| Crystal | Space group | Case | Theory | Remark | Result | observed |
|---|---|---|---|---|---|---|
| PtCo3B2 | Fmm2 | on the lattice of NiCo3B2 | SOGGA | - | electronic density of states near the Fermi level (within about 0.2 eV) 1.064 states/eV per atom; spin polarization near the Fermi level -49.96 %; largest on-site spin moment 0.726 Bohr magnetons | - |
| barium silicide | #212 | +1.2% biaxial strain parallel to (001) | PET-OMat-S (machine-learned potential) | - | volume 26.2 Å3/atom | unstrained BaSi2 (P-3m1): volume = 25.20 Å³/atom (diffraction) |
| quaternary Heusler CrFeCoGe | - | -1.6% biaxial strain parallel to (001) | MACE-MPA-0 (machine-learned potential) | - | energy relative to the unstrained structure 0.956 meV/atom; mean in-plane normal stress in the tension-positive convention -0.491 GPa | - |
| Ni7Ge | #225 | - | DFT (r2SCAN) | - | cell parameter a 7.021 Å; D_calc 9.281 g cm⁻³; mean nearest-neighbor separation 2.482 Å | - |
| Ni5Au2Sn | #139 | - | DFT-PBEsol | - | electronic density of states near the Fermi level (within about 0.2 eV) 0.943 states/eV per atom; G_VRH 58.55 GPa; Young's modulus (Voigt–Reuss–Hill average) 159.6 GPa; elastic stiffness coefficient c11 264.7 GPa; elastic stiffness coefficient c12 138.1 GPa; elastic stiffness coefficient c13 179.7 GPa | - |
| HfTi2Cr2N5 | #160 | +2.4% biaxial strain parallel to (0001) | DFT (r2SCAN) | - | (0001) out-of-plane strain -1.488 % | - |
| PdF2-type nickelous fluoride | #205 | parallel spin alignment | GW (G₀W₀@r²SCAN) | - | calculated VBM–CBM gap 6.43 eV | NiF2 (P42/mnm): band gap = 9.0 eV |
| zinc metasilicate | #72 | +2% [001] uniaxial strain | DD-r²SCANH | - | calculated Eg^dir 7.858 eV | - |
| ordered Hf0.25Ti0.75Ge | #47 | keeping the HfTi3Si4 lattice | rev-vdW-DF2 | - | electronic density of states near the Fermi level (within about 0.2 eV) 0.479 states/eV per atom | - |
| Mn5Ge2 | C2/c | - | hybrid DFT (HSE06) | - | calculated VBM–CBM gap 0.00 eV | - |
| LaPtPb2Si | #107 | -2.4% [110] uniaxial strain | DFT-PBEsol | - | volume 23.9 Å3/atom | - |
| Nb2PtLi3 | #25 | keeping the Nb2PtPd3 lattice | SCAN | - | electronic density of states near the Fermi level (within about 0.2 eV) 0.604 states/eV per atom | - |
| Pb2AuCuS2F2 | P-4m2 | - | LAK | - | heat of formation -1.22 eV atom⁻¹ | - |
| ordered Ti0.25Zr0.75O2 | #115 | keeping the HfZr3O8 lattice | DFT-PBEsol | without LO-TO splitting | highest phonon wavenumber at q = 0 (without LO–TO splitting) 648 cm⁻¹ | - |
| crystalline borazine (BNH2) | - | at a pressure of 1.5 GPa | rVV10 | - | hole conductivity effective mass (directional harmonic mean) 5.653 m₀ | - |
| ordered Mn8Si0.5Ge0.5 | #12 | - | r²SCAN+rVV10 | doubtful: it includes the strain energy of another functional's geometry | heat of formation 0.35 eV atom⁻¹ | - |
| TiCoGe | #189 | at a pressure of 10 GPa | MS1 | - | net magnetic moment μ 0.32 μB/atom | - |
| HfTi2Cu | P4/mmm | - | PET-OMat-S (machine-learned potential) | - | elastic stiffness coefficient c44 77.50 GPa; polycrystalline Poisson's ratio ν (Hill average) 0.296; polycrystalline P-wave velocity 4.706 km/s; transverse elastic wave velocity in the polycrystal 2.532 km/s; elastic-constant Debye temperature TD 326.5 K | - |
| Ba2TlNbO6 | #12 | - | hybrid DFT (HSE06) | - | heat of formation -2.47 eV atom⁻¹ | - |
| KHCl2 | R-3m | - | HISS | - | calculated VBM–CBM gap 7.18 eV | - |
| MgCd3Se2Te2 | #156 | - | PET-OMat-S (machine-learned potential) | - | wavenumber of the lowest-lying optical phonon at the Brillouin zone centre (negative if imaginary) 26.66 cm⁻¹ | - |
| GaAsS4 | #82 | - | hybrid DFT (HSE06) | - | wavenumber of the lowest-lying optical phonon at the Brillouin zone centre (negative if imaginary) 88.33 cm⁻¹ | - |
| Mg4PdCu2 | #166 | - | DFT (r2SCAN) | - | elastic stiffness coefficient c33 100.7 GPa; elastic stiffness coefficient c44 34.31 GPa; polycrystalline Poisson's ratio ν (Hill average) 0.294; polycrystalline P-wave velocity 4.874 km/s; transverse elastic wave velocity in the polycrystal 2.632 km/s; elastic-constant Debye temperature TD 338.8 K | - |
| Ba2FePbO6 | #225 | - | DFT-PBEsol | not the ground state | electronic density of states near the Fermi level (within about 0.2 eV) 0.119 states/eV per atom; spin polarization near the Fermi level -28.39 %; largest on-site spin moment 2.597 Bohr magnetons | - |
| CuTlSe2 | #115 | - | DFT-PBEsol | without LO-TO splitting | highest phonon wavenumber at q = 0 (without LO–TO splitting) 191 cm⁻¹ | - |
| ordered PbS0.625Se0.375 | #8 | Cm ordering, 50% unlike pairs | hybrid DFT (HSE06) | - | calculated VBM–CBM gap 0.86 eV | - |
| Pd2AuMg | P42/mmc | +0.5% uniaxial strain along [110] | rev-vdW-DF2 | - | electronic density of states near the Fermi level (within about 0.4 eV) 0.308 states/eV per atom | - |
| Pt2Ni3B2 | #12 | at a pressure of 3 GPa | LDA (VWN) | - | electronic density of states near the Fermi level (within about 0.2 eV) 0.481 states/eV per atom | - |
| CH6N4O4 | #14 | at a pressure of 2 GPa | r²SCAN+D4 | doubtful | me* 4.58 m₀ | - |
| AgAuCu4 | #12 | -1.5% [010] uniaxial strain | PET-MAD-S 1.6 (machine-learned potential) | - | volume 13.5 Å3/atom | - |
| In3Ga2N2Sb3 | C2 | - | PET-MAD-S 1.6 (machine-learned potential) | - | wavenumber of the lowest-lying optical phonon at the Brillouin zone centre (negative if imaginary) 59.97 cm⁻¹ | - |
| NbRu7 | #225 | - | PET-OMat-S (machine-learned potential) | - | G_VRH 131.6 GPa; Young's modulus (Voigt–Reuss–Hill average) 340.5 GPa; elastic stiffness coefficient c11 376.7 GPa; elastic stiffness coefficient c12 223.9 GPa; elastic stiffness coefficient c44 189.5 GPa; polycrystalline Poisson's ratio ν (Hill average) 0.293 | - |